Simulation summary

Within HSE06, BaMg₂La in Fm-3m, No. 225 is found to have a computed band gap of 0.00 eV.
Within HSE06, CuHgAlTe₃ in Cm, No. 8 is found to have a computed band gap of 1.07 eV.
In experiments on Ni3Se4 (C2/m), the band gap is 0 eV (metallic, no gap). Within optPBE-vdW, Ni3Se4 in Fd-3m is found to have a computed band gap of 0.00 eV.
CrIn₁₂ in Im-3, No. 204 was studied in HSE12s (remark: not the ground state), where its computed band gap equals 0.00 eV.
Within PBEsol, RuFeIr₆ in P4/mmm, No. 123 is found to have a computed band gap of 0.00 eV.
Within PBEsol0, Pb₃Si₃N₈ in P-6, No. 174 (+1.6% biaxial strain parallel to (0001), zero out-of-plane strain) is found to have a computed band gap of 1.75 eV.
SnAu₂H₈ in P-1, No. 2 (+1.6% strain along the [100] axis, no transverse cell relaxation) was studied in r2SCAN-L, where its computed band gap equals 0.00 eV.
Within HSE06, Sn₅STe₄ in R3m, No. 160 (+3% biaxial strain parallel to (11-20), zero out-of-plane strain) is found to have a computed band gap of 0.21 eV.
Within HSE06, Cs₂UBr₆ in Fm-3m, No. 225 (remark: doubtful) is found to have a computed band gap of 0.00 eV.
RhNiCu₃Al₅ in P4mm, No. 99 was studied in PBEsol, where its computed band gap equals 0.00 eV.
Co₃Cu₂AgSb₆ in R-3, No. 148 was studied in HSE06, where its computed band gap equals 0.00 eV.
Within DSH, Li2TeCl6 in P-31m (+1.5% uniaxial strain along [1-100]) is found to have a computed band gap of 4.50 eV.